Calculated properties

| crystal | symmetry | case | functional | remark | result | measured |
|---|---|---|---|---|---|---|
| delta-TiH<sub>2</sub> | Fm-3m | - | GGA-PBEsol | doubtful: the average over energy may be far from the value at the Fermi level itself, and can even change the other way | DOS within ~0.2 eV of E<sub>F</sub> 0.562 states/eV per atom | - |
| Li<sub>2</sub>SeP | R-3m | on the lattice of Ag2SeP | GGA-PBE | - | DOS within ~0.2 eV of E<sub>F</sub> 0.796 states/eV per atom; Fermi-surface average of v<sub>F</sub> 3.986 10⁵ m/s | - |
| TaWSe<sub>2</sub>Te<sub>2</sub> | P-6m2 | - | DFT-LDA | - | DOS within ~0.2 eV of E<sub>F</sub> 0.547 states/eV per atom | - |
| Li<sub>3</sub>Ag<sub>3</sub>PAs | P3m1 | - | GGA-PBEsol | - | DOS within ~0.2 eV of E<sub>F</sub> 0.049 states/eV per atom | - |
| SiH<sub>4</sub> | Cmcm | on the lattice of GeH4 | r²SCAN | - | DOS within ~0.2 eV of E<sub>F</sub> 0.151 states/eV per atom | - |
| InSnTe<sub>2</sub> | P4/mmm | -0.5% biaxial strain in the (001) plane | WC | - | DOS within ~0.2 eV of E<sub>F</sub> 0.429 states/eV per atom; Fermi-surface average of v<sub>F</sub> 5.846 10⁵ m/s | - |
| MgHfTi<sub>2</sub> | Pmm2 | at 8 GPa | DFT-LDA | - | DOS within ~0.2 eV of E<sub>F</sub> 1.233 states/eV per atom | - |
| rock-salt GaAs | Fm-3m | - | GGA-PBE | - | DOS within ~0.2 eV of E<sub>F</sub> 0.550 states/eV per atom; Fermi-surface average of v<sub>F</sub> 9.532 10⁵ m/s | - |
| AlBP2 | P-3m1 | at 1.5 GPa | PBE+D3(BJ) | - | DOS within ~0.2 eV of E<sub>F</sub> 0.292 states/eV per atom | - |
| Heusler TiZr<sub>2</sub>Al | - | - | rSCAN | not the ground state | DOS within ~0.2 eV of E<sub>F</sub> 0.714 states/eV per atom; Fermi-surface average of v<sub>F</sub> 3.137 10⁵ m/s; spin polarisation near the Fermi level -30.27 %; largest atomic spin magnetic moment 1.513 μB | - |
| Lu3LaB | Pm-3m | - | GGA-PBEsol | - | DOS within ~0.2 eV of E<sub>F</sub> 1.214 states/eV per atom | - |
| NiFe | C2/m | -1.5% biaxial strain in the (001) plane | GGA-PBEsol | - | DOS within ~0.2 eV of E<sub>F</sub> 0.916 states/eV per atom; Fermi-surface average of v<sub>F</sub> 2.918 10⁵ m/s; spin polarisation near the Fermi level -47.63 %; largest atomic spin magnetic moment 2.491 μB; mean in-plane normal stress in the tension-positive convention -5.327 GPa | unstrained NiFe (alloy, Fm-3m): ordered moment = 2.6 μB (for Fe, neutron diffuse scattering) |
| BaN<sub>2</sub> | C2/c | -3.6% uniaxial strain along [100] | PBE+D3 | - | DOS within ~0.2 eV of E<sub>F</sub> 0.486 states/eV per atom | - |
| Cu3Au-type Pt<sub>3</sub>Zn | - | - | LAK | - | DOS within ~0.2 eV of E<sub>F</sub> 0.896 states/eV per atom; Fermi-surface average of v<sub>F</sub> 4.417 10⁵ m/s | - |
| Be<sub>3</sub>AlPBi<sub>2</sub> | P-6m2 | at 4 GPa | WC | - | DOS within ~0.2 eV of E<sub>F</sub> 0.230 states/eV per atom | - |
| Pd | - | at 7.5 GPa | RPBE+SOC | - | DOS within ~0.2 eV of E<sub>F</sub> 1.965 states/eV per atom; Fermi-surface average of v<sub>F</sub> 3.009 10⁵ m/s | - |
| Ta<sub>2</sub>CuAl | Pmmm | - | SCAN | - | DOS within ~0.2 eV of E<sub>F</sub> 0.483 states/eV per atom; Fermi-surface average of v<sub>F</sub> 4.316 10⁵ m/s | - |
| Ga | Cmce | - | DFT-LDA | - | DOS within ~0.2 eV of E<sub>F</sub> 0.203 states/eV per atom | - |
| PtGe | P213 | - | SCAN | - | DOS within ~0.2 eV of E<sub>F</sub> 0.299 states/eV per atom | - |
| RhCo<sub>4</sub>Ni | P3m1 | +0.75% uniaxial strain along [1-100] | GGA-PBEsol | - | DOS within ~0.2 eV of E<sub>F</sub> 1.266 states/eV per atom; spin polarisation near the Fermi level -46.40 %; largest atomic spin magnetic moment 1.716 μB; energy relative to the unstrained structure 0.582 meV per atom; uniaxial tensile stress (negative in compression) 2.317 GPa | - |
| Ni<sub>3</sub>Au<sub>3</sub>Al<sub>2</sub> | R3m | at 20 GPa | GGA-PBEsol | - | DOS within ~0.2 eV of E<sub>F</sub> 0.490 states/eV per atom | - |
| ordered SnSe<sub>1.5</sub>Te<sub>0.5</sub> | P3m1 | - | r²SCAN | - | DOS within ~0.2 eV of E<sub>F</sub> 0.490 states/eV per atom | - |
| ThAu | Cmcm | +1.5% biaxial strain in the (001) plane | DFT-LDA | - | DOS within ~0.2 eV of E<sub>F</sub> 1.128 states/eV per atom; Fermi-surface average of v<sub>F</sub> 3.202 10⁵ m/s | - |
| Ta2HfN3 | P-6 | - | PW91 | - | DOS within ~0.2 eV of E<sub>F</sub> 0.234 states/eV per atom | - |
| CaBi<sub>2</sub>Pb | P4/mmm | +1% uniaxial strain along [100] | GGA-PBEsol | - | DOS within ~0.2 eV of E<sub>F</sub> 0.592 states/eV per atom; Fermi-surface average of v<sub>F</sub> 6.830 10⁵ m/s; energy relative to the unstrained structure 0.088 meV per atom; uniaxial tensile stress (negative in compression) 0.161 GPa | - |
| PtCdSb<sub>3</sub> | I4mm | - | r²SCAN | - | DOS within ~0.2 eV of E<sub>F</sub> 0.465 states/eV per atom | - |
| LuIn<sub>3</sub> | Pm-3m | - | r²SCAN | doubtful | DOS within ~0.2 eV of E<sub>F</sub> 0.393 states/eV per atom; Fermi-surface average of v<sub>F</sub> 8.193 10⁵ m/s | - |
| BiGaN<sub>2</sub> | R-3m | - | WC | - | DOS within ~0.2 eV of E<sub>F</sub> 0.073 states/eV per atom | - |
| Rb2PdAgF6 | I4/mmm | -1% uniaxial strain along [001] | r²SCAN | - | DOS within ~0.2 eV of E<sub>F</sub> 0.358 states/eV per atom; energy relative to the unstrained structure 0.463 meV per atom; uniaxial tensile stress (negative in compression) -0.911 GPa | - |
| AgCuAl2 | Pmmm | on the lattice of AgCuIn2 | GGA-PBEsol | - | DOS within ~0.2 eV of E<sub>F</sub> 0.364 states/eV per atom; Fermi-surface average of v<sub>F</sub> 9.077 10⁵ m/s | - |
| ordered Sr<sub>1.5</sub>Ca<sub>1.5</sub>AuZn<sub>0.5</sub>Hg<sub>0.5</sub> | Amm2 | +2.4% biaxial strain in the (001) plane | DFT-LDA | doubtful | DOS within ~0.2 eV of E<sub>F</sub> 0.602 states/eV per atom | - |
| W | Im-3m | - | GGA-PBE | - | DOS within ~0.2 eV of E<sub>F</sub> 0.448 states/eV per atom; Fermi-surface average of v<sub>F</sub> 7.875 10⁵ m/s; arithmetic mean of the Voigt and Reuss shear moduli 149.0 GPa; VRH Young's modulus 384.1 GPa; elastic tensor component C<sub>11</sub> 514.6 GPa; elastic tensor component C<sub>12</sub> 197.5 GPa | shear modulus = 157 GPa (polycrystal, 298 K, typical value, isotropic), Young's modulus = 400 GPa (wire), C11 = 522.39 GPa (cubic, single crystal, 297 K), C12 = 198 GPa (cubic, single crystal, 293 K) |